Computed values

| Formula | Space group | System | Theory | Remark | Result | measured |
|---|---|---|---|---|---|---|
| VZr2TaSi4 | Pmmm | at 12 GPa | DFT (LDA) | - | mean density of states in a window of roughly ±0.2 eV centred on E_F 0.476 states/eV per atom | - |
| tetragonal Co3IrSc4 | No. 123 | - | AM05 | doubtful: the average over energy may be far from the value at the Fermi level itself, and can even change the other way | mean density of states in a window of roughly ±0.2 eV centred on E_F 0.428 states/eV per atom | - |
| HgSn2Se3 | I4/mmm | - | TASK | - | mean density of states in a window of roughly ±0.2 eV centred on E_F 0.279 states/eV per atom | - |
| tetragonal SnTi8 | No. 139 | - | DFT-r2SCAN | - | mean density of states in a window of roughly ±0.2 eV centred on E_F 1.115 states/eV per atom | - |
| Ti2Fe3Al | P4/mmm | - | MGGAC | doubtful: the average over energy may be far from the value at the Fermi level itself, and can even change the other way | mean density of states in a window of roughly ±0.2 eV centred on E_F 0.555 states/eV per atom | - |
| tetragonal CoCr8 | No. 139 | -1.2% uniaxial strain along [100] | DFT-r2SCAN | - | mean density of states in a window of roughly ±0.2 eV centred on E_F 0.789 states/eV per atom; spin polarization near E_F 18.39 %; largest local spin magnetic moment μ_spin 1.712 Bohr magnetons | - |
| orthorhombic Al2CoGa | No. 63 | - | DFT-PBEsol | - | mean density of states in a window of roughly ±0.2 eV centred on E_F 0.380 states/eV per atom; G_Hill 58.04 GPa; Young's modulus (Voigt–Reuss–Hill average) 149.5 GPa; ν_H 0.288; polycrystalline longitudinal elastic wave velocity v_l 5.969 km s⁻¹; polycrystalline shear wave velocity 3.256 km s⁻¹ | - |
| tetragonal Cu2GaTe4Zn | No. 82 | -0.5% uniaxial strain along [100] | HSEsol | - | mean density of states in a window of roughly ±0.2 eV centred on E_F 0.377 states/eV per atom | - |
| α-MoB2 | P6/mmm | +3% biaxial strain in the (11-20) plane | DFT-r2SCAN | - | mean density of states in a window of roughly ±0.2 eV centred on E_F 0.517 states/eV per atom; mean Fermi velocity ⟨v_F⟩ 6.255 10⁵ m/s; strain energy 29.64 meV per atom; mean in-plane normal stress in the tension-positive convention 17.34 GPa | - |
| orthorhombic CdMgSTe | No. 38 | - | DFT-HSE06 | - | mean density of states in a window of roughly ±0.2 eV centred on E_F 0.067 states/eV per atom | - |
| tetragonal CrNRu2Zn | No. 123 | - | AM05 | - | mean density of states in a window of roughly ±0.2 eV centred on E_F 0.658 states/eV per atom; spin polarization near E_F 28.74 %; largest local spin magnetic moment μ_spin 2.030 Bohr magnetons | - |
| Nb2GeSe2 | R-3m | -3.6% uniaxial strain along [1-100] | rev-vdW-DF2 | - | mean density of states in a window of roughly ±0.2 eV centred on E_F 0.681 states/eV per atom; strain energy 8.191 meV per atom; longitudinal stress in uniaxial tension (+) or compression (−) -3.180 GPa | - |
| hexagonal Fe3Sn | No. 194 | +1% biaxial strain in the (10-10) plane | PBEsol+SOC | - | mean density of states in a window of roughly ±0.2 eV centred on E_F 0.646 states/eV per atom; largest local spin magnetic moment μ_spin 2.237 Bohr magnetons; largest single-atom μ_orb (magnitude) 0.059 Bohr magnetons | unstrained Fe3Sn (P63/mmc): ordered moment = 2.2 μB (for Fe, saturation magnetisation) |
| orthorhombic AsLu4Te3 | No. 65 | - | r2SCAN+D3(BJ) | - | mean density of states in a window of roughly ±0.2 eV centred on E_F 0.380 states/eV per atom | - |
| tetragonal Ag4Ba2PSn3 | No. 115 | - | LAK | - | mean density of states in a window of roughly ±0.2 eV centred on E_F 0.401 states/eV per atom | - |
| orthorhombic AlCoV2 | No. 71 | - | WC | - | mean density of states in a window of roughly ±0.2 eV centred on E_F 0.630 states/eV per atom; mean Fermi velocity ⟨v_F⟩ 2.887 10⁵ m/s | - |
| Hf2S2SeTe | Cm | at 1 GPa | rev-vdW-DF2 | - | mean density of states in a window of roughly ±0.2 eV centred on E_F 0.107 states/eV per atom | - |
| rhombohedral Al4GdGe2Pt | No. 166 | - | DFT-HSE06 | - | mean density of states in a window of roughly ±0.2 eV centred on E_F 0.161 states/eV per atom; spin polarization near E_F 16.37 %; largest local spin magnetic moment μ_spin 7.117 Bohr magnetons | - |
| rhombohedral C3Mo4 | No. 166 | - | DFT-PBEsol | - | mean density of states in a window of roughly ±0.2 eV centred on E_F 0.499 states/eV per atom; G_Hill 130.7 GPa; Young's modulus (Voigt–Reuss–Hill average) 340.3 GPa; elastic modulus C11 487.8 GPa; elastic modulus C12 169.7 GPa; elastic modulus C13 196.6 GPa | - |
| Ag2Zn5Al | I4/mmm | started as I4mm | DFT-r2SCAN | - | mean density of states in a window of roughly ±0.2 eV centred on E_F 0.300 states/eV per atom; relative energy vs. the I4/mmm polymorph 0.00 meV per atom | - |
| hexagonal Bi3In2Sb | No. 187 | -4.5% uniaxial strain along [0001] | DFT-r2SCAN | doubtful: the k-mesh, or the interpolation on it, may be too coarse | mean density of states in a window of roughly ±0.2 eV centred on E_F 0.456 states/eV per atom; strain energy 19.20 meV per atom; longitudinal stress in uniaxial tension (+) or compression (−) -5.415 GPa | - |
| tetragonal AlCo2Cu2GaRu2 | No. 99 | - | DFT-HSE06 | - | mean density of states in a window of roughly ±0.2 eV centred on E_F 0.365 states/eV per atom; spin polarization near E_F -44.56 %; largest local spin magnetic moment μ_spin 1.796 Bohr magnetons | - |
| rutile-type ruthenia | - | +6.75% shear strain between [100] and [001] | DFT-PBEsol | - | mean density of states in a window of roughly ±0.2 eV centred on E_F 0.593 states/eV per atom; strain energy 16.87 meV per atom; shear component of the stress tensor 7.788 GPa | - |
| CaCuO2 | Cmmm | +1% uniaxial strain along [001] | DFT-r2SCAN | - | mean density of states in a window of roughly ±0.2 eV centred on E_F 0.272 states/eV per atom; strain energy 0.695 meV per atom; longitudinal stress in uniaxial tension (+) or compression (−) 1.906 GPa | - |
| tetragonal AlIrRhTi | No. 119 | - | r2SCAN+SOC | - | mean density of states in a window of roughly ±0.2 eV centred on E_F 0.259 states/eV per atom; mean Fermi velocity ⟨v_F⟩ 6.347 10⁵ m/s | - |
| tetragonal BiLi3Te4 | No. 139 | - | DFT-PBEsol | - | mean density of states in a window of roughly ±0.2 eV centred on E_F 0.839 states/eV per atom | - |
| trigonal Au3BiIn | No. 156 | - | DFT (LDA) | - | mean density of states in a window of roughly ±0.2 eV centred on E_F 0.348 states/eV per atom | - |
| orthorhombic Hf3OPb | No. 63 | -2% biaxial strain in the (010) plane | DFT-r2SCAN | - | mean density of states in a window of roughly ±0.2 eV centred on E_F 0.488 states/eV per atom; mean in-plane normal stress in the tension-positive convention -3.737 GPa | - |
| cubic O6Sr2TaZr | No. 225 | - | OFR2 | - | mean density of states in a window of roughly ±0.2 eV centred on E_F 0.197 states/eV per atom | - |
| hexagonal CoFePb | No. 194 | - | WC | - | mean density of states in a window of roughly ±0.2 eV centred on E_F 1.080 states/eV per atom; spin polarization near E_F -62.95 %; largest local spin magnetic moment μ_spin 2.774 Bohr magnetons | - |
| hexagonal Ga2Mg6Zn | No. 189 | - | DFT-r2SCAN | - | mean density of states in a window of roughly ±0.2 eV centred on E_F 0.424 states/eV per atom | - |
| tetragonal AsBiLa2 | No. 123 | - | DFT-HSE06 | - | mean density of states in a window of roughly ±0.2 eV centred on E_F 0.052 states/eV per atom | - |